First-principles data

PET-OMat-S+D3(BJ) (machine-learned potential) run on LiNbRhTl (F-43m) finished: G_VRH = 60.01 GPa, modulus of elasticity (Hill average) = 158.3 GPa, elastic stiffness c11 = 193.3 GPa, elastic stiffness c12 = 121.8 GPa, elastic stiffness c44 = 84.88 GPa, polycrystalline Poisson's ratio ν (Hill average) = 0.319
GGA-PBEsol run on CoPt6Ni5 (Immm) finished: formation energy = -0.09 eV/atom
OFR2 run on CrSi (Pm-3m, #221) finished: cell volume per atom = 11.9 Å^3/atom [experimental value: CrSi (P213): volume 12.33 Å³/atom (diffraction)]
HSE06+BSE run on CdRbSbCl₆ (P312, #149), biaxial ε∥ = +2.4%, (0001) plane finished: exciton binding energy (lowest direct state) = 0.958 eV, lowest bright exciton energy = 3.356 eV, index of refraction at 589 nm (excitons included) = 2.060
HSE run on HfPd8 (I4/mmm) (remark: doubtful: it includes the strain energy of another functional's geometry) finished: formation energy = -0.56 eV/atom
GGA-PBEsol run on FePd (Pm-3m, #221), same cell size and shape as CoFe finished: magnetic moment = 1.58 Bohr magnetons per atom [experimental value: unstrained FePd (disordered fcc, Fm-3m): saturation moment per atom 1.5 μB (298 K, atomically disordered)]
HSE run on CoPSe (P2₁/c, #14), P = 6 GPa finished: longest P–X distance (X = first-shell neighbor) = 2.286 Å, ΔV/V0 = -3.855 %
LDA run on Sr₂SiO₄ (I4/mmm, #139) (remark: without LO-TO splitting) finished: highest Γ-point phonon frequency = 644 1/cm
rVV10 run on C32H34N2O2Se2 (P-1) finished: lowest optical phonon frequency at Γ (imaginary shown as negative) = 35.52 1/cm
GGA-PBEsol run on Ir5Sn2 (P4/mmm) finished: formation energy = 0.23 eV/atom
GGA-PBEsol run on Cd4MgS4Te (Imm2) finished: cell volume per atom = 26.0 Å^3/atom
r²SCAN run on W3Ta7 (C2/m) finished: theoretical E_gap = 0.00 eV
SG4 run on Hg₂Ge₂PAs₃ (C2, #5), biaxial ε∥ = -0.5%, (001) plane finished: strain energy per atom = 0.511 meV per atom, ⟨σ∥⟩ (tension positive) = -0.608 GPa
r²SCAN-L run on SnTe₂ (I4/mcm, #140), same cell size and shape as PbTe₂ finished: near-Fermi-level density of states (DOS, window half-width ≈ 0.2 eV) = 0.086 states/eV per atom
HSE run on tetragonal CaTiO3 (I4/mcm), +0.8% uniaxial strain along [100] (remark: doubtful) finished: hole effective mass (harmonic mean over directions) = 1.718 m₀
rev-vdW-DF2 run on HfSe₂ (P4₂/nmc, #137) finished: cell volume per atom = 23.6 Å^3/atom
HISS run on Cu₂Pd₃ (R-3m, #166) finished: near-Fermi-level density of states (DOS, window half-width ≈ 0.2 eV) = 0.674 states/eV per atom
LDA run on FeCrSr₄O₆ (C2/m, #12), uniaxial [001] strain of +0.8% finished: theoretical E_gap = 0.00 eV
r²SCAN run on ordered Ga₀.₈Al₀.₂P (I-4m2, #119) finished: absorption edge at α = 10 μm⁻¹ = 3.114 eV, 589 nm reflectivity = 29.04 %, index of refraction at 589 nm = 3.338, k at 589 nm = 0.006, k at 193 nm = 3.089
LDA run on Zn₄Hg₂Cd₂SeS₇ (Pm, #6) finished: theoretical direct gap Eg,dir = 0.671 eV
r²SCAN run on ScCs₂Cl₅ (P4/mmm, #123) finished: elastic stiffness c33 = 53.13 GPa, elastic stiffness c44 = 7.59 GPa, polycrystalline Poisson's ratio ν (Hill average) = 0.244, vL (polycrystal) = 2.863 km s⁻¹, transverse wave speed cT in a polycrystalline solid = 1.665 km s⁻¹, elastic Debye temperature θD = 167.4 K
r²SCAN run on TiAgLaO₄ (P4/nmm, #129), P = 6 GPa finished: cell volume per atom = 12.8 Å^3/atom [experimental value: TiAgLaO4 (P4/nmm) at ambient pressure: volume 13.31 Å³/atom (diffraction)]
r²SCANh run on ordered Sc₂Se₁.₅Te₁.₅ (R-3m, #166) finished: theoretical E_gap = 1.09 eV
LDA run on NbCaO₂ (R-3m, #166) finished: near-Fermi-level density of states (DOS, window half-width ≈ 0.4 eV) = 0.291 states/eV per atom
r²SCAN run on Cs4CdZnGe2 (C2/m), +1.5% biaxial strain in the (001) plane finished: theoretical direct gap Eg,dir = 0.553 eV
GGA-PBEsol run on Ni₃Pd₂Co₃ (P3m1, #156) finished: cell volume per atom = 11.7 Å^3/atom
GGA-PBEsol run on Ag2ZnGeSe2Te2 (C2) finished: cell volume per atom = 26.8 Å^3/atom
GGA-PBEsol run on LaPb2TaO6 (I4/m) finished: hole effective mass (harmonic mean over directions) = 0.638 m₀
r²SCAN run on Pd₈Ru (I4/mmm, #139) finished: B0 = 185 GPa
r²SCAN run on Ge₃Si₄C₃ (R3m, #160), P = 3 GPa finished: near-Fermi-level density of states (DOS, window half-width ≈ 0.2 eV) = 0.137 states/eV per atom
r²SCAN run on Sn₂Ge₃O₈ (C2/m, #12), same cell size and shape as Zn₂Ge₃O₈ finished: mean nearest-neighbour distance = 1.867 Å, ⟨d⟩ from the Sn site to its 5 NNs = 2.259 Å
vdW-DF2 run on Ni8AuInSn2 (P3m1), at 8 GPa finished: cell volume per atom = 14.4 Å^3/atom